DFT results

[PBEsol] CsKPdH4 (space group I-4m2), Sr substituting for Cs, 1 in 4 (remark: doubtful): net spin magnetization integrated over the cell = 0.183 μ_B, largest atomic spin magnetic moment = 0.009 μ_B
[WC] AgIn2AsSe2 (space group I-4m2), (100) surface, 6.4 Å film (remark: doubtful: it includes the strain energy of another functional's geometry): surface formation energy = 0.47 J m⁻²
[r2SCAN] ordered Mg0.25Hg0.25Zn0.5Se (space group I-42m): hole effective mass mh* harmonically averaged over directions = 0.311 m_0
[MS-B86bl] Pd4Au2Ag (space group P1): electronic density of states near the Fermi level (within about 0.4 eV) = 1.063 states/eV per atom
[HSE06] TiAu4Zn3 (space group P4/mmm), Cu substitutional on Au (Cu_Au), 1/16 substitution: electronic density of states near the Fermi level (within about 0.4 eV) = 0.367 states/eV per atom
[r2SCAN] Sr2NiGe2 (space group C2/m), neutral Ni-site vacancy (V_Ni), 30-atom supercell: mean radial displacement of the defect's first coordination shell (positive outward) = 0.300 angstrom, largest host-atom relaxation distance = 0.373 angstrom
[PET-OMat-S (machine-learned potential)] MgV4AlC2 (space group P-6m2): formation energy = -0.41 eV per atom
[LDA] Pb2Ti4O9ClF (space group Cm) (remark: doubtful: the cell and its end members may not have kept one structure): alloy formation enthalpy from the C2/m parent compounds Pb2Ti4O9F2 and Pb2Ti4O9Cl2 = -1.502 meV/atom
[HSE06] TaPO5 (space group P4/nmm): calculated largest eigenvalue gap in the neighborhood of the Fermi level = 5.534 eV, calculated energy gap between occupied and unoccupied states = 5.534 eV
[HSE06] GdPdSb2 (space group P4/nmm): electronic density of states near the Fermi level (within about 0.2 eV) = 0.479 states/eV per atom, electron spin polarization in an energy window around EF = -3.37 %, largest atomic spin magnetic moment = 7.126 μ_B
[r2SCAN] Sr3ScTi2O9 (space group P-3m1): a = 5.613 angstrom, cell parameter along the c axis = 6.885 angstrom
[HSE06] AgGaSTe (space group I2_12_12_1): calculated bandgap energy = 1.56 eV
[MS0] YBiO3 (space group R3c): calculated largest eigenvalue gap in the neighborhood of the Fermi level = 3.463 eV, calculated energy gap between occupied and unoccupied states = 3.463 eV [experiment: YBiO3 (defective fluorite-type cubic, Fm-3m): smallest direct gap = 3.6 eV (film, spectroscopic ellipsometry and optical transmission)]
[HSE06] LiPbBr3 (space group P2_1/m), Na substitutional on Li (Na_Li), 1/6 substitution: calculated largest eigenvalue gap in the neighborhood of the Fermi level = 3.882 eV, calculated energy gap between occupied and unoccupied states = 3.882 eV
[PET-MAD-S 1.6 (machine-learned potential)] OsTe2 (space group Pnnm), (100) surface, 21.1 Å film: surface formation energy = 1.60 J m⁻²
[PBEsol] Ta4C2SbAs (space group P-6m2), Al substitutional on As (Al_As), 1/4 substitution: electronic density of states near the Fermi level (within about 0.4 eV) = 0.411 states/eV per atom